According to HSE06, cubic lead cadmium oxide PbCd₆O₈ in Fm3̄m, No. 225 has a calculated band gap of 1.3 eV.
According to r²SCAN, stannite Cu₂ZnGeTe₄ has a calculated band gap of 0.0 eV.
According to HSE06, DyAlWO6 in Pna21 (remark: 4f levels left out) has a calculated band gap of 4.8 eV.
According to r²SCAN, rhombohedral intermetallic La₂NiRh₃ in R3̄m, No. 166 (spin-unpolarized) has a calculated band gap of 0.0 eV.
According to r²SCAN+rVV10, tetragonal Li₂Cd₅SiTe₈ in I4̄m2, No. 119 has a calculated band gap of 0.4 eV.
According to r²SCAN, tetragonal Li₂HgGeSe₄ in P4̄2m, No. 111 has a calculated band gap of 1.1 eV. Experimentally, Li2HgGeSe4 (orthorhombic, Pmn21) has a band gap of 2.27 eV.
At the HSE06 level, LuHfPt2SnBi in P-4m2 shows a calculated band gap of 0.7 eV.
At the HSE06 level, orthorhombic PtGeTe in Pca2₁, No. 29 shows a calculated band gap of 0.3 eV.
At the DD-r²SCANH with spin-orbit coupling level, rhombohedral SrPbHg₆Ti₈O₂₄ in R3, No. 146 shows a calculated band gap of 2.8 eV.
According to HSE06, PdCl2 in Pnnm has a calculated band gap of 2.4 eV.
According to HSE06, tetragonal GeSi₃C₄ in I4̄2m, No. 121 has a calculated band gap of 2.4 eV.
At the evGW0 level, TlMg2SbO6 in R3 shows a calculated band gap of 3.9 eV.
According to HSE06, Na2PdH4 in P4/mmm has a calculated band gap of 1.3 eV.
At the HSE06 level, monoclinic CuAuAs₂Te₂ in Cc, No. 9 shows a calculated band gap of 0.7 eV.
At the r²SCAN+rVV10 level, ZrTi2Nb4In in P4mm shows a calculated band gap of 0.0 eV.
At the HSE06 level, tetragonal beryllium hydride BeH₂ in I4̄2d, No. 122 shows a calculated band gap of 5.9 eV.
At the HSE06+D3 level, trigonal Hg₃SnTe₂F₆ in P3̄m1, No. 164 shows a calculated band gap of 3.5 eV.
At the HSE06 level, Ga5P3Se3 in Pc shows a calculated band gap of 2.0 eV.
According to HSE06+D3, triclinic SbOF₂ in P1̄, No. 2 has a calculated band gap of 2.5 eV.
According to HSE06, MgB7 in Imma has a calculated band gap of 2.1 eV. Experimentally, MgB7 (Imma) has a band gap of 1.9 eV (single crystal, UV-vis spectroscopy).
At the DD-RSH-CAM level, wurtzite AlN in P6₃mc, No. 186 shows a calculated band gap of 6.5 eV. Measurements on it find a band gap of 6.0 eV (direct).
According to r²SCAN, monoclinic neodymium magnesium tin oxide Nd₂MgSnO₆ in P2₁/c, No. 14 (remark: 4f levels left out) has a calculated band gap of 4.9 eV.
According to r²SCAN, rhombohedral Ba₂Ca₂Zn₃As₃F₅ in R3̄m, No. 166 has a calculated band gap of 0.8 eV.
According to TASK, trigonal MgCdInAsSe₂ in P3m1, No. 156 has a calculated band gap of 1.6 eV.